Task: estimate the HSE06@PBE result for rhombohedral ordered AlP0.5As0.5 (R3m) ((0001) in-plane biaxial strain of +2%).
Answer: calculated min. direct gap 2.626 eV

Task: estimate the PBEsol result for monoclinic NbTiO4 (Pc).
Answer: magnetic moment per atom 0.14 Bohr magnetons per atom

Task: estimate the PBE result for rhombohedral TiSiO4 (R-3m).
Answer: formation enthalpy -2.92 eV per atom

Task: estimate the PBE result for monoclinic Hf3Ta2NbC6 (C2/m) ((001) in-plane biaxial strain of -2%).
Answer: DOS near EF (about ±0.4 eV) 0.274 states/eV per atom, E_strained − E_unstrained 17.73 meV/atom and mean biaxial stress (tension positive) -12.32 GPa

Task: estimate the SevenNet-0 (machine-learned potential) result for orthorhombic CoPtFe2 (Pmmm).
Answer: V/N 12.3 Å³/atom

As measured, Ta3N5 (Cmcm) has a volume of 12.73 Å³/atom (diffraction).
Task: estimate the PET-OMat-S (machine-learned potential) result for anosovite-type Ta3N5.
Answer: V/N 13.0 Å³/atom

Task: estimate the PBE result for monoclinic FeZnPBr (Pm).
Answer: V/N 18.7 Å³/atom

Q: What does LDA give for orthorhombic Ta2NbVSi4 (Pmmm)?
A: The calculated Eg is 0.00 eV.

Task: estimate the PET-OMat-S (machine-learned potential) result for tetragonal ordered Al0.2Sc0.8N (I4/m).
Answer: C44 165.0 GPa, Voigt-Reuss-Hill Poisson ratio ν_VRH 0.206, isotropic aggregate VP 9.733 km s⁻¹, transverse acoustic velocity vT in polycrystalline form 5.921 km s⁻¹ and θD from elastic constants 875.7 K

Q: What does PBEsol give for tetragonal Ba2GaTaO6 (P4/mmm) ((100) in-plane biaxial strain of -1.2%)?
A: The E_strained − E_unstrained is 3.846 meV/atom and the mean biaxial stress (tension positive) is -4.034 GPa.

Task: estimate the MS2 result for face-centered cubic Ir.
Answer: DOS near EF (about ±0.2 eV) 0.864 states/eV per atom and mean Fermi speed 8.172 10⁵ m/s

Task: estimate the PBEsol result for BaSrSi4 (P2/m) (+0.75% biaxial strain in the (010) plane).
Answer: unit-cell parameter a 5.168 Å, length of lattice vector b 3.991 Å, lattice parameter c 6.997 Å, volumetric mass density 3.880 g/cc, mean nearest-neighbor separation 2.673 Å and min. Ba–1NN distance 3.217 Å